First-principles data

BiSbSe$_3$ (Cm) by PBE+D3(BJ) => formation energy -0.34 eV per atom
ScAgCdAl (F$\bar{4}$3m) by PET-OMat-S (machine-learned potential) => formation energy -0.22 eV per atom
NaTaO$_3$ (sodium metatantalate) (R3c) by MACE-MPA-0+D3(BJ) (machine-learned potential) => formation energy -2.86 eV per atom; vs experiment: NaTaO3 (orthorhombic perovskite, Pnma): formation enthalpy = -1378 kJ/mol, or -2.856 eV/atom (powder, 298 K, oxide melt solution calorimetry with thermochemical cycle)
AlGa$_2$N$_3$ (P3m1) by DFT-PBEsol (remark: doubtful: it includes the strain energy of another functional's geometry) => formation energy -0.90 eV per atom
RhCoAl$_2$ (P4/mmm) by LAK (remark: doubtful: it includes the strain energy of another functional's geometry) => formation energy -0.74 eV per atom
SnCSi$_2$O$_8$ (Imm2) by MACE-MPA-0 (machine-learned potential) => formation energy -1.84 eV per atom
ordered AlSe$_{0.5}$S$_{0.5}$ (P$\bar{6}$m2) by PBE+D3(BJ) => formation energy -0.78 eV per atom
Hg$_2$Zn$_3$S$_4$Se (R3m) by DFT-PBEsol => formation energy -0.50 eV per atom
TiGe (F$\bar{4}$3m) by PET-OMat-S (machine-learned potential) => formation energy 0.42 eV per atom
Au$_3$Cu$_3$Sn$_2$ (Amm2) by PET-OMAD-S (machine-learned potential) => formation energy -0.03 eV per atom
SrRuO$_3$ (monostrontium ruthenate) (C2/m) by SevenNet-l3i5 (machine-learned potential) => formation energy -1.73 eV per atom
Mn$_3$Co$_3$Ni$_2$N$_2$ (P$\bar{4}$m2) by PET-OMat-S (machine-learned potential) => formation energy -0.11 eV per atom
Al4NAs2Sb (Pmm2) by DFT-PBEsol => formation energy -0.32 eV per atom
MnCo2Pt3Ni2 (P4mm) by DFT-PBEsol => formation energy -0.02 eV per atom
HfWN$_2$ (P4/mmm) by SevenNet-0 (machine-learned potential) => formation energy -0.74 eV per atom
InGa$_5$P$_6$ (P3m1) by DFT (LDA) (remark: doubtful: it includes the strain energy of another functional's geometry) => formation energy -0.33 eV per atom